{"compound": "Li3PS2Se2", "space_group": "P-42m", "system": "Cmm2 ordering, 57% unlike pairs", "method": "DFT (PBE)", "polycrystalline transverse sound velocity [km s⁻¹]": 2.152, "Debye temperature derived from elastic moduli [K]": 257.5}
{"compound": "CdIn2Se2Te2", "space_group": "C2", "method": "PBEsol+D3(BJ)", "polycrystalline transverse sound velocity [km s⁻¹]": 1.651, "Debye temperature derived from elastic moduli [K]": 176.7}
{"compound": "FeAsI", "space_group": "Pmn21", "method": "DFT (r2SCAN)", "polycrystalline transverse sound velocity [km s⁻¹]": 2.947, "Debye temperature derived from elastic moduli [K]": 358.8}
{"compound": "Al3P2As", "space_group": "P3m1", "method": "DFT (PBEsol)", "polycrystalline transverse sound velocity [km s⁻¹]": 3.932, "Debye temperature derived from elastic moduli [K]": 468.1}
{"compound": "Cu2HgSiTe4", "space_group": "Ama2", "method": "PET-OMat-S+D3(BJ) (machine-learned potential)", "polycrystalline transverse sound velocity [km s⁻¹]": 1.710, "Debye temperature derived from elastic moduli [K]": 189.4}
{"compound": "zinc blende CuCl", "system": "input structure in space group R3m", "method": "RPBE", "polycrystalline transverse sound velocity [km s⁻¹]": 1.663, "Debye temperature derived from elastic moduli [K]": 200.9, "experimental value": "transverse speed of sound = 1.456 km/s (zincblende, Hill average from single-crystal stiffnesses, ultrasonic pulse), Debye temperature = 179 K"}
{"compound": "Pb2RuNbO6", "space_group": "P4/mbm", "method": "MACE-MPA-0 (machine-learned potential)", "polycrystalline transverse sound velocity [km s⁻¹]": 2.411, "Debye temperature derived from elastic moduli [K]": 338.9}
{"compound": "GeSiP2O", "space_group": "Cc", "method": "DFT (PBEsol)", "polycrystalline transverse sound velocity [km s⁻¹]": 3.169, "Debye temperature derived from elastic moduli [K]": 390.5}
{"compound": "SnGe2SiO8", "space_group": "Pmmm", "method": "MACE-MPA-0 (machine-learned potential)", "polycrystalline transverse sound velocity [km s⁻¹]": 4.574, "Debye temperature derived from elastic moduli [K]": 702.5}
{"compound": "Li3As", "space_group": "Pm-3m", "method": "DFT (PBEsol)", "polycrystalline transverse sound velocity [km s⁻¹]": 2.651, "Debye temperature derived from elastic moduli [K]": 354.9}
{"compound": "Fe2Ni", "space_group": "Cmcm", "method": "SevenNet-l3i5 (machine-learned potential)", "polycrystalline transverse sound velocity [km s⁻¹]": 2.172, "Debye temperature derived from elastic moduli [K]": 323.8, "experimental value": "Fe2Ni (alloy, Fm-3m): Debye temperature = 372.7 K (from elastic constants, from ultrasonic elastic constants at 298 K)"}
{"compound": "HfNbC2", "space_group": "Imma", "method": "MACE-MPA-0 (machine-learned potential)", "polycrystalline transverse sound velocity [km s⁻¹]": 4.361, "Debye temperature derived from elastic moduli [K]": 629.4}
{"compound": "Hf2SnSiO8", "space_group": "Imm2", "method": "MACE-MPA-0 (machine-learned potential)", "polycrystalline transverse sound velocity [km s⁻¹]": 3.713, "Debye temperature derived from elastic moduli [K]": 547.1}
{"compound": "YGaAl2N4", "space_group": "Cm", "method": "DFT (PBEsol)", "polycrystalline transverse sound velocity [km s⁻¹]": 3.565, "Debye temperature derived from elastic moduli [K]": 514.6}
{"compound": "WRuIrCo", "space_group": "Pmmm", "method": "DFT (PBEsol)", "polycrystalline transverse sound velocity [km s⁻¹]": 3.486, "Debye temperature derived from elastic moduli [K]": 487.4}
{"compound": "InGaPAs", "space_group": "Pmm2", "method": "DFT (PBEsol)", "polycrystalline transverse sound velocity [km s⁻¹]": 2.693, "Debye temperature derived from elastic moduli [K]": 309.5}